Calculated properties

We ran r2SCAN+D4 on hexagonal ordered InSe0.5S0.5 (space group P-6m2) ((0001) biaxial strain, ε = +3%) and found that its calculated direct band gap is 0.415 eV.
When α-MoSi2 (space group I4/mmm) (-0.8% uniaxial strain along [110]) is calculated with DFT-PBE, the average Poisson strain is 0.109 %.
We ran PET-OMAD-S (machine-learned potential) on MoIr (space group Pm-3m) and found that its ΔEf is 0.33 eV per atom.
When monoclinic SnGeSi2O8 (space group P2/m) (+2% strain applied along the [010] axis) is calculated with rigid-ion Morse (force field), the volume is 9.5 A^3/atom.
We ran HSE06@PBE on orthorhombic GeSi2O6 (space group C222) and found that its calculated energy band gap is 6.55 eV.
We ran DFT-PBE on Mg2SSe (space group R3m) and found that its static εr is 7.0.
When orthorhombic Rb3PdFeO4 (space group Cmcm) is calculated with DFT-r2SCAN, the magnetic moment is 0.00 μ_B/atom.
When monoclinic Hg2ZnTe3 (space group C2) ((100) biaxial strain, ε = -1%) is calculated with DFT-PBE, the average in-plane stress (σxx + σyy)/2 (tensile > 0) is -0.360 GPa.
When cubic CaZrO3 (space group Pm-3m) is calculated with DFT-r2SCAN, the electron effective mass is 0.53 m₀.
When monoclinic KFeZr2F11 (space group C2/m) is calculated with PBE+U, the cell parameter a is 9.519 angstrom, the unit-cell parameter b is 7.147 angstrom, the length of lattice vector c is 7.851 angstrom and the lattice angle β of the conventional cell is 115.6 degrees.
We ran DFT-PBE on Ti3Ta3Al2C4 (space group P-3m1) and found that its near-Fermi-level density of states (DOS, window half-width ≈ 0.4 eV) is 0.324 states/eV per atom.
When orthorhombic Pb3ZrTi2O9 (space group Cmm2) (under an applied pressure of 7.5 GPa) is calculated with DFT-PBE (remark: doubtful), the unit-cell parameter b is 16.74 angstrom and the shortest Zr–neighbor distance in the first coordination shell is 1.982 angstrom.
We ran DFT-PBEsol on tetragonal KLaRuO4 (space group I4mm) ((001) biaxial strain, ε = +1.5%) and found that its cell parameter a is 3.912 angstrom, its length of lattice vector c is 12.39 angstrom, its mass per unit volume is 6.011 g/cm3, its mean nearest-neighbour distance is 2.091 angstrom, its shortest K–neighbor distance in the first coordination shell is 2.446 angstrom and its maximum first-shell bond length around potassium is 2.784 angstrom.
When monoclinic Bi4PO4I (space group C2/m) ((001) biaxial strain, ε = +1.5%) is calculated with revPBE+D3(BJ) (remark: doubtful), the harmonic average of the effective mass of holes over crystal directions is 0.677 m₀.
When tetragonal InGa2P3 (space group I-4m2) (in the unit cell of InGa2As3) is calculated with PET-OMat-S (machine-learned potential), the C44 is 42.65 GPa, the Poisson's ratio νH in the Hill approximation is 0.123, the isotropic aggregate VP is 4.706 km s⁻¹, the S-wave velocity of the polycrystalline material is 3.087 km s⁻¹ and the Debye temperature from elastic constants is 341.1 K.
When trigonal CoNiIn (space group P3m1) is calculated with DFT-PBEsol, the volume is 13.3 A^3/atom.
We ran DFT-r2SCAN on orthorhombic HfZr2TiO8 (space group C222) (-1% strain applied along the [100] axis) and found that its ΔE vs. the undeformed cell is 0.591 meV atom⁻¹ and its stress along the uniaxial loading direction (positive for tension) is -1.320 GPa.
We ran DFT-PBE on monoclinic Pt2Ni2SiGe3 (space group Pm) (+1% strain applied along the [001] axis) and found that its calculated energy band gap is 0.00 eV.
We ran PET-MAD-S 1.6 (machine-learned potential) on pyrite-type OsSe2 and found that its volume is 17.9 A^3/atom. As measured, it has a volume of 17.52 Å³/atom (diffraction).
We ran DFT-r2SCAN on NbWTi2O8 (space group Pm) (-0.5% biaxial strain in the (001) plane) and found that its maximum first-shell bond length around tungsten is 2.044 angstrom and its lattice strain perpendicular to the (001) planes is 0.617 %.
We ran r2SCAN+D3(BJ) on trigonal SnW2MoS8 (space group P3m1) (-2% strain applied along the [11-20] axis) and found that its cell parameter a is 3.268 angstrom, its length of lattice vector c is 24.65 angstrom, its mass per unit volume is 6.193 g/cm3, its mean nearest-neighbour distance is 2.435 angstrom, its shortest W–neighbor distance in the first coordination shell is 2.416 angstrom and its maximum first-shell bond length around tungsten is 2.436 angstrom.
We ran rev-vdW-DF2 on orthorhombic BN (space group Fmm2) ((010) biaxial strain, ε = +1.5%) and found that its calculated direct band gap is 4.373 eV. In the lab, BN (hexagonal (h-BN), P63/mmc) shows a smallest direct gap of 6.4 eV (film, 300 K, photocurrent spectroscopy).
When rutile SnO2 (space group P4_2/mnm) (shear strain of +0.75% between the [100] and [001] directions) is calculated with rigid-ion Morse (force field) (remark: without LO-TO splitting), the ω_max(Γ) is 857 cm-1. Experimentally, unstrained SnO2 (P42/mnm) has a highest zone-centre phonon of 781 cm⁻¹ (Raman).
We ran HSE06@PBE on RbAsF6 (space group R-3) (-2.4% uniaxial strain along [0001], other dimensions held) and found that its calculated direct band gap is 7.644 eV.